Computed values

We ran DFT (r2SCAN) on SrPdO3 (C2/m) and found that its calculated minimum vertical band gap is 2.001 eV. Experimentally, unstrained CuGaS2 (chalcopyrite, I-42d) has a band gap of 2.43 eV. We ran GLLB-SC on chalcopyrite CuGaS2 (I-42d) (-2% uniaxial strain along [110]) and found that its calculated minimum vertical band gap is 2.237 eV.